First-principles data

PBEsol predicts that K4Ag3AuZr2S8 (space group C2) has a minimum first-shell coordination distance d_min of S of 2.417 angstrom and a distance from S to its farthest first-shell neighbor of 2.550 angstrom.
r2SCAN predicts that TeSe3O (space group P1) (+3% uniaxial deformation along [010]) (remark: doubtful: the cells may differ in a second way, such as a distortion that only some of them made, so their differences needn't come from the stated change) has a volume per atom of 26.8 Å³ per atom.
r²SCAN+rVV10 gives LaGeTeO6 (space group P312) (remark: doubtful: it includes the strain energy of another functional's geometry) a formation enthalpy of -2.13 eV per atom.
HSE03 gives Ca2AlCrF10 (space group P-1) (under 6 GPa pressure) a maximum site-projected spin moment of 2.851 Bohr magnetons.
HSE06+D3(BJ) gives Pt5Se6Te4 (space group P-3m1) a theoretical band gap E_g of 0.00 eV.
PET-MAD-S 1.6 (machine-learned potential) predicts that Au2CuPbTe4 (space group I-42m) has a compression modulus of 50 GPa.
r2SCAN gives LiMnIrO6 (space group P-31c) (remark: doubtful) a net magnetization of 0.11 μB per atom.
PET-OMat-S (machine-learned potential) gives Y4Hf3 (space group I4/mmm) a volume per atom of 27.5 Å³ per atom.
PBEsol gives Rb2FeO4 (space group Cmcm) (spins ferromagnetic) a net magnetization of 0.29 μB per atom.
LDA predicts that Mo3S2Te4 (space group P3m1) (fixed Sn3S2Te4 cell) has a density of states within about 0.2 eV of the Fermi energy of 0.943 states/eV per atom, a spin polarization near the Fermi level of 9.25 % and a maximum site-projected spin moment of 1.781 Bohr magnetons.
LAK predicts that BiScO3 (space group R3m) has a conduction-band effective mass of 0.35 mₑ.
HSE06 predicts that Fe3Al2Ga (space group P-3m1) (remark: doubtful: it includes the strain energy of another functional's geometry) has a formation enthalpy of 0.10 eV per atom.
r2SCAN predicts that Ti6P2O (space group C2/m) has a density of states within about 0.2 eV of the Fermi energy of 0.594 states/eV per atom.
PBEsol predicts that Mg2GaBiO6 (space group R3) (remark: without LO-TO splitting) has an ω_max(Γ) of 613 1/cm.
LAK predicts that Pb5GeO8 (space group P-1) (+1% (001) biaxial strain) has a theoretical band gap E_g of 2.64 eV.
r2SCAN gives ScPbIO6 (space group P312) a cell length a of 5.379 angstrom, a lattice parameter c of 5.267 angstrom and a mass density of 5.977 g/cc.
HSE06 predicts that NbNi2Al5 (space group I4/mmm) has a theoretical band gap E_g of 0.00 eV.
r²SCAN+D3(BJ) gives 6R-TaSe2 a volume per atom of 21.9 Å³ per atom. Experiment gives TaSe2 (P63/mmc) a volume of 21.75 Å³/atom (diffraction).
PBEsol predicts that Fe7Ga (space group I4/mmm) has a density of states within about 0.2 eV of the Fermi energy of 0.987 states/eV per atom, a spin polarization near the Fermi level of -2.35 % and a maximum site-projected spin moment of 2.296 Bohr magnetons.
HSE06 gives AlHf2NbO8 (space group I-4m2) (under biaxial strain of -2.4% in the (001) plane, other dimensions fixed) a theoretical minimum direct energy gap of 4.162 eV, a median optical excitation energy of 10.60 eV, an E_strained − E_unstrained of 23.08 meV/atom and an average in-plane stress (tensile positive) of -13.09 GPa.
HSE06 gives CeZnIn (space group P63/mmc) (+2.25% biaxial strain in the (11-20) plane, other dimensions held) a theoretical band gap E_g of 0.00 eV.
HISS predicts that Al3B3Sb4As2 (space group P3m1) has a theoretical band gap E_g of 0.00 eV.
MACE-MPA-0 (machine-learned potential) predicts that Cu3As2O8 (space group P-1) (remark: not the ground state) has a volume per atom of 13.1 Å³ per atom. In the lab, Cu3As2O8 (P21/c) shows a volume of 11.37 Å³/atom (diffraction).
BEEF-vdW predicts that Sn2WMoSe8 (space group P3m1) (+6.75% shear strain between [0001] and [1-100]) has a theoretical band gap E_g of 0.00 eV.
mBEEF predicts that LaOs2Zn2C (space group P4/mmm) has a formation enthalpy of -0.13 eV per atom.
r2SCAN gives chalcopyrite ZnGeAs2 (under 0.5 GPa pressure) a theoretical minimum direct energy gap of 0.628 eV. Measurements on ZnGeAs2 (I-42d) at ambient pressure find a band gap of 1.16 eV (thermal gap, extrapolated to 0 K, conductivity).
SevenNet-0 (machine-learned potential) gives Cs3NiO2 (space group P4_2/mnm) (remark: without LO-TO splitting) an ω_max(Γ) of 647 1/cm.
SevenNet-l3i5 (machine-learned potential) gives Hf2Ag2ZnF14 (space group C2/m) a volume per atom of 15.0 Å³ per atom.
HSE06 gives CoSn4 (space group Ccce) a density of states within about 0.2 eV of the Fermi energy of 0.256 states/eV per atom.
r2SCAN predicts that CuAl3P2S2 (space group P-4m2) (fixed CuAl3P2Se2 cell) has a C33 of 94.86 GPa, a C44 of 51.46 GPa, a ν_VRH of 0.220, an aggregate compressional wave velocity V_P of 6.614 km s⁻¹, a S-wave velocity of the polycrystalline material of 3.965 km s⁻¹ and a Debye characteristic temperature from elastic data of 472.9 K.
optPBE-vdW gives Ti5Se3S (space group Cm) a density of states within about 0.2 eV of the Fermi energy of 0.772 states/eV per atom.
PBEsol predicts that NaSnTe2 (space group I4/mcm) has a formation enthalpy of -0.44 eV per atom.